DFT-r2SCAN run on layered Li₂MnO₃ [C2/m, monoclinic] finished: E_f = -2.25 eV per atom [expt.: formation enthalpy -1230 kJ/mol (powder, quoted experimental value)]